{"formula": "beta'-Mo₃O₁₂Sm₂", "xc": "r2SCAN+U", "bulk modulus K [GPa]": 42}
{"formula": "SnB4S7", "sg": "Pmn21", "xc": "r²SCAN", "bulk modulus K [GPa]": 59}
{"formula": "As₄CaGd₂Th", "sg": "P2/m", "xc": "r2SCAN+rVV10", "bulk modulus K [GPa]": 77}
{"formula": "FeMnO₃", "sg": "P2₁", "xc": "r2SCAN+U", "bulk modulus K [GPa]": 160}
{"formula": "Ca₂LaTe₈Y₅", "sg": "P4/mmm", "xc": "r2SCAN+rVV10", "bulk modulus K [GPa]": 61}
{"formula": "rhombohedral perovskite KNbO₃", "xc": "r²SCAN", "bulk modulus K [GPa]": 125, "experiment": "KNbO3 (perovskite, Amm2): bulk modulus 138 GPa"}
{"formula": "ErHg₂Li", "sg": "Fm3̄m", "xc": "r²SCAN", "bulk modulus K [GPa]": 63}
{"formula": "Ti4NbCN4", "sg": "I4/mmm", "xc": "r²SCAN", "bulk modulus K [GPa]": 298}
{"formula": "BeGaB", "sg": "F-43m", "xc": "r²SCAN", "bulk modulus K [GPa]": 147}
{"formula": "Mn8InSn3S16", "sg": "Pmmm", "xc": "r²SCAN", "bulk modulus K [GPa]": 62}
{"formula": "Ge₃SeTe₂", "sg": "P3̄m1", "xc": "r2SCAN+rVV10", "bulk modulus K [GPa]": 59}
{"formula": "CdGeN₂", "sg": "Pna2₁", "xc": "r²SCAN", "bulk modulus K [GPa]": 162}
{"formula": "BaZn₁₃", "sg": "Fm3̄c", "xc": "r²SCAN", "bulk modulus K [GPa]": 82}
{"formula": "NRhV₃", "sg": "Pm3̄m", "xc": "r²SCAN", "bulk modulus K [GPa]": 249}
{"formula": "Al₂NiRu", "sg": "Fm3̄m", "xc": "r²SCAN", "bulk modulus K [GPa]": 200}
{"formula": "SrCu3O4", "sg": "Pm-3n", "xc": "r²SCAN", "bulk modulus K [GPa]": 155}
{"formula": "Cu₂HgS₃SiTe", "sg": "Cm", "xc": "r²SCAN", "bulk modulus K [GPa]": 69}
{"formula": "Ba3PbSe4", "sg": "Pm-3m", "xc": "r2SCAN+rVV10", "bulk modulus K [GPa]": 43}
{"formula": "CuNi3O4", "sg": "I4/mcm", "xc": "r2SCAN+U", "bulk modulus K [GPa]": 203}
{"formula": "FeIr₈", "sg": "I4/mmm", "xc": "r²SCAN", "bulk modulus K [GPa]": 343}
{"formula": "B₃BiO₆", "sg": "P2₁", "xc": "r²SCAN", "bulk modulus K [GPa]": 155, "experiment": "B3BiO6 (C2): bulk modulus 38 GPa (high-pressure powder XRD)"}
{"formula": "Ru₄ScTh", "sg": "F4̄3m", "xc": "r²SCAN", "bulk modulus K [GPa]": 183}
{"formula": "CuHf₄Ni₃Sn₄", "sg": "P4̄3m", "xc": "r²SCAN", "bulk modulus K [GPa]": 134}
{"formula": "delta1-MoN", "xc": "GGA-PBEsol", "bulk modulus K [GPa]": 380, "experiment": "MoN (δ, hexagonal): bulk modulus 345 GPa"}
{"formula": "Al₃Ca₂", "sg": "Fdd2", "xc": "r²SCAN", "bulk modulus K [GPa]": 47}
{"formula": "WZ AlAs", "xc": "r²SCAN", "bulk modulus K [GPa]": 76, "experiment": "AlAs (zincblende, F-43m): bulk modulus 77 GPa"}
{"formula": "GdTa7O19", "sg": "P-6c2", "xc": "r²SCAN", "bulk modulus K [GPa]": 202}
{"formula": "CsCuO", "sg": "P2₁/c", "xc": "r2SCAN+U", "bulk modulus K [GPa]": 26}
{"formula": "PbBi3", "sg": "R-3m", "xc": "r2SCAN+rVV10", "bulk modulus K [GPa]": 38}
{"formula": "F₄LuRb", "sg": "P2₁/m", "xc": "r²SCAN", "bulk modulus K [GPa]": 33}
{"formula": "Cu3HfTa3O11", "sg": "C2/c", "xc": "r²SCAN", "bulk modulus K [GPa]": 206}
{"formula": "Mg3GaN3", "sg": "R3m", "xc": "r²SCAN", "bulk modulus K [GPa]": 133}